Simulation summary

Compound	Space group	System	observed	Theory	Remark	Result
forsterite (Mg2SiO4)	Pnma	-	volume 10.37 Å³/atom (295 K, diffraction)	DFT-r2SCAN	-	volume 10.3 Å³/atom
ZrNiAl-type ErAgSn	-	-	-	DFT-r2SCAN	4f moments left out	total magnetic moment per atom 0.00 μB per atom
TmNiSn	Pnma	-	-	r2SCAN+rVV10	-	bulk modulus B 107 GPa
Ca4MgO5	C2/m	-	-	DFT-r2SCAN	-	calculated band gap 4.47 eV
SrCrF₄	I4/mcm	-	volume 14.64 Å³/atom (diffraction)	r2SCAN+U	-	volume 14.7 Å³/atom
Hf₂Co₁₂P₇	P6̄	-	-	DFT-r2SCAN	-	largest atomic magnetic moment 1.24 μB; saturation magnetization 0.35 T; spin polarization ratio at the Fermi energy (absolute value) 37 %; energy advantage of parallel spin alignment over the best alternative arrangement 55 meV per magnetic atom
SrZn₂O₃	Immm	-	-	DFT-r2SCAN	-	calculated density 5.99 g/cc; energy relative to competing phases 33 meV/atom; atomization energy per atom 4.27 eV/atom
Ba2ZnSi2O7	C2/c	-	-	G0W0@r2SCAN, before the exciton	-	calculated G0W0 band gap without excitonic effects 7.01 eV
Ca₂ZnMn₃Sn₂O₁₂	P4₂/n	-	-	r2SCAN+U	-	calculated direct band gap 1.25 eV
Y2SeS2	Pnma	(101) surface	-	DFT-r2SCAN	perhaps lowered by a distortion	surface energy 0.65 J/m²
ScV₂O₆	Cm	-	-	spin-polarised G0W0@HSE06	-	HSE06+G0W0 offset of the lowest empty d level above the conduction band minimum 0.00 eV
In₃AlF₆	Immm	-	-	AFQMC on cohesion (with the RPA's size correction)	-	AFQMC atomization energy per atom 4.23 eV/atom; ratio of the correlation contribution to the total cohesive energy 32.6 %
HfFeAl	Cmcm	(001) surface	-	DFT-r2SCAN	-	surface energy 2.08 J/m²
Mn₃Se₂S₄	P3m1	-	-	DFT-HSE06	-	formation energy per atom -0.55 eV/atom
Gd₂IrHg	Fm3̄m	-	-	r2SCAN+rVV10	the magnetic order is undecided	total magnetic moment per atom 0.00 μB per atom
Sc4AsS3	R-3m	-	-	r2SCAN+rVV10	-	formation energy per atom -2.02 eV/atom
VF3	R-3c	-	volume 12.95 Å³/atom (diffraction)	DFT-HSE06	-	volume 13.5 Å³/atom
Mg₈Pt₂Sn	C2/m	-	-	the RPA on a reaction (on r2SCAN's orbitals)	-	RPA reaction energy for releasing solid Mg 0.14 eV per Mg atom
Mn₂Co₃Si(112̄2)	P6₃/mmc	-	-	DFT-r2SCAN	-	surface energy 2.21 J/m²
SrCa₂(CO₃)₃	P31c	-	-	diffusion Monte Carlo on cohesion (with LDA's fixed nodes, against r2SCAN)	-	diffusion Monte Carlo correction to the cohesive energy -0.12 eV/atom
Li3AgF6	R3	-	-	DFT-r2SCAN	the magnetic order is undecided	largest atomic magnetic moment 0.96 μB; saturation magnetization 0.22 T; energy advantage of parallel spin alignment over the best alternative arrangement 0.0 meV per magnetic atom
Ba₃VO₆	P1̄	-	-	DFT-r2SCAN	-	largest atomic magnetic moment 0.85 μB; saturation magnetization 0.04 T; spin polarization ratio at the Fermi energy (absolute value) 14 %
tetragonal silicon disulfide	-	-	-	DFT-HSE06	-	calculated band gap 4.20 eV
ScBC	P6₃/mmc	-	-	the RPA on formation and cohesion (on r2SCAN's orbitals)	-	RPA cohesive energy 6.19 eV/atom; RPA-calculated E_form -0.64 eV/atom
ZrTiZnN	Cmcm	-	-	DFT-r2SCAN	-	calculated density 6.51 g/cc; energy relative to competing phases -18 meV/atom; atomization energy per atom 5.37 eV/atom; DOS at E_F 0.50 per eV per atom
ZnMn₁₁O₁₆	C222	-	-	r2SCAN+U	-	calculated density 4.90 g/cc; energy relative to competing phases 0 meV/atom
CdMnTe₂	R3m	-	-	r2SCAN+rVV10	-	formation energy per atom -0.52 eV/atom
YScO₃ (yttrium scandate)	Ibca	-	-	DFT-r2SCAN	-	volume 13.4 Å³/atom
α-Pt₁₂Si₅	-	-	-	DFT-r2SCAN	-	calculated band gap 0.00 eV
B20 ruthenium monosilicide	-	start: r²SCAN	band gap 0.26 eV (electrical transport)	GW (G0W0@r2SCAN)	-	calculated band gap 0.44 eV
TiVGeC	P6₃mc	double counting: fixed, bands: r2scan, kelvin: 600	-	r2SCAN+DMFT at 600 K with a fixed double counting, paramagnetic	-	calculated paramagnetic-phase band gap from dynamical mean-field theory 0.0 eV; DMFT mass renormalization 1.26; Sommerfeld constant per formula unit calculated within DMFT 11.0 mJ/(mol K²); maximum persistent local magnetic moment along one axis in the paramagnetic state (DMFT) 0.25 μB; maximum DMFT instantaneous local moment √⟨m_z²⟩ 1.79 μB
BaSO₄ (barium sulfate)	Pnma	-	shear modulus 22.8 GPa (barite), Young's modulus 57.8 GPa (barite, polycrystal, natural massive barite)	DFT-r2SCAN	-	rigidity modulus 20 GPa; Young's modulus 54 GPa